First-principles data

Q: What does r2SCAN+rVV10 give for rock salt sodium bromide (space group Fm-3m) (remark: doubtful; without LO-TO splitting)?
A: The highest Γ-point phonon frequency is 146 1/cm.
In experiments on NaBr (Fm-3m), the highest zone-centre phonon is 135 cm⁻¹ (film, far-infrared transmission).

Task: estimate the SevenNet-0 (machine-learned potential) result for rhombohedral lithium niobate (space group R3c) (under uniaxial strain of +2.4% in the [11-20] direction) (remark: without LO-TO splitting).
Answer: highest Γ-point phonon frequency 837 1/cm
When unstrained LiNbO3 (R-3) is measured, the highest zone-centre phonon is 738 cm⁻¹ (powder, Raman scattering).